When SnSi3 [R-3m] is calculated with PBE, the volume is 24.0 Å³ per atom.
We ran PET-OMat-S+D3(BJ) (machine-learned potential) on HfTi2VO8 [Pm] (+1.6% uniaxial strain along [100]) and found that its energy relative to the unstrained cell is 1.332 meV/atom and its uniaxial stress, positive in tension is 2.435 GPa.
We ran PET-OMat-S (machine-learned potential) on fluorite-type NiSi2 and found that its volume is 13.3 Å³ per atom. Measurements on it find a volume of 13.17 Å³/atom (diffraction).
We ran PBEsol on GeSiO4 [Cmmm] (+3% uniaxial strain along [010]) and found that its static dielectric constant is 15.5.